Computed values

Hf3Ti2GeB8 (space group P-6m2) was studied in DFT (PBEsol), where its net magnetization equals 0.00 μB per atom. BeSiSe<sub>3</sub> (space group Cc, No. 9) was studied in DFT (r2SCAN), where its net magnetization equals 0.00 μB per atom. GaTaO<sub>4</sub> (space group Cmmm, No. 65) was studied in DFT (r2SCAN), where its net magnetization equals 0.00 μB per atom. Within DFT (r2SCAN), CaHfAs<sub>2</sub> (space group R-3m, No. 166) is found to have a net magnetization of 0.00 μB per atom. IrS<sub>2</sub> (space group P-3m1, No. 164) was studied in rev-vdW-DF2, where its net magnetization equals 0.00 μB per atom. LiCa<sub>3</sub>Mg<sub>5</sub>P<sub>5</sub>S (space group P3m1, No. 156) was studied in hybrid DFT (HSE06), where its net magnetization equals 0.00 μB per atom. Within r2SCAN+rVV10, RbTi<sub>3</sub>Bi<sub>5</sub> (space group P6/mmm, No. 191) is found to have a net magnetization of 0.00 μB per atom. Zn<sub>2</sub>GeO<sub>4</sub> (space group Pmn2<sub>1</sub>, No. 31) was studied in DFT (r2SCAN), where its net magnetization equals 0.00 μB per atom. Within DFT (r2SCAN), Bi<sub>4</sub>S (space group R-3m, No. 166) is found to have a net magnetization of 0.00 μB per atom. Within DFT (r2SCAN), Hf2ReAl (space group Fm-3m) is found to have a net magnetization of 0.00 μB per atom. Within DFT (r2SCAN), ScVB<sub>4</sub> (space group P6/mmm, No. 191) is found to have a net magnetization of 0.00 μB per atom. KHg2AlTe4 (space group I222) was studied in DFT (r2SCAN), where its net magnetization equals 0.00 μB per atom. Pt2InSbSe2 (space group P21) was studied in DFT (r2SCAN), where its net magnetization equals 0.00 μB per atom. Within DFT (r2SCAN), FeC<sub>2</sub> (space group P-6m2, No. 187) is found to have a net magnetization of 0.00 μB per atom. YTe<sub>2</sub> (space group P4/nmm, No. 129) was studied in DFT (r2SCAN), where its net magnetization equals 0.00 μB per atom. Within optB86b-vdW, Bi<sub>2</sub>OSe<sub>2</sub> (space group P4/nmm, No. 129) is found to have a net magnetization of 0.00 μB per atom. Within DFT (r2SCAN), TlSn<sub>4</sub> (space group P-3m1, No. 164) is found to have a net magnetization of 0.00 μB per atom. Within DFT (r2SCAN), MnIrSn (space group Cmcm) is found to have a net magnetization of 0.00 μB per atom. Ga<sub>5</sub>P<sub>3</sub>Se<sub>3</sub> (space group Pmm2, No. 25) was studied in r2SCAN+rVV10, where its net magnetization equals 0.00 μB per atom. Y<sub>2</sub>ScCS<sub>2</sub> (space group P6<sub>3</sub>/mmc, No. 194) was studied in DFT (PBEsol) (remark: the magnetic order is undecided), where its net magnetization equals 0.03 μB per atom. Within DFT (r2SCAN), AlSi<sub>8</sub>As (space group R3m, No. 160) is found to have a net magnetization of 0.00 μB per atom. Within DFT (r2SCAN), beta-RuP<sub>4</sub> (space group P-1, No. 2) is found to have a net magnetization of 0.00 μB per atom. L12 Mn<sub>3</sub>Sb (space group Pm-3m, No. 221) was studied in DFT (r2SCAN), where its net magnetization equals 0.79 μB per atom. Within DFT (r2SCAN), RbSnBi (space group Pnma, No. 62) is found to have a net magnetization of 0.00 μB per atom. Within DFT (r2SCAN), KCuB<sub>3</sub>Se (space group I4/mmm, No. 139) is found to have a net magnetization of 0.00 μB per atom. FeCo6Ni (space group Fm-3m) was studied in DFT (r2SCAN), where its net magnetization equals 1.83 μB per atom. Within r2SCAN+U, YTiO<sub>3</sub> (space group P2<sub>1</sub>, No. 4) is found to have a net magnetization of 0.00 μB per atom. In experiments on YTiO3 (orthorhombic GdFeO3-type perovskite, Pnma), the saturation moment per atom is 0.16 μB (single crystal, magnetometry). ordered Sr<sub>4</sub>BeGe<sub>0.5</sub>Si<sub>2.5</sub>B<sub>2</sub>O<sub>14</sub> (space group P2, No. 3) was studied in DFT (r2SCAN), where its net magnetization equals 0.00 μB per atom. Ruddlesden-Popper Ba<sub>2</sub>ZrO<sub>4</sub> was studied in DFT (r2SCAN), where its net magnetization equals 0.00 μB per atom. Within DFT (r2SCAN), DyMg7 (space group Cmcm) (remark: 4f moments left out) is found to have a net magnetization of 0.00 μB per atom. Within r2SCAN+rVV10, MgAl<sub>2</sub>Se<sub>4</sub> (space group I-42m, No. 121) is found to have a net magnetization of 0.00 μB per atom. Within r2SCAN+rVV10, V<sub>3</sub>WS<sub>6</sub> (space group P6<sub>3</sub>22, No. 182) is found to have a net magnetization of 0.00 μB per atom.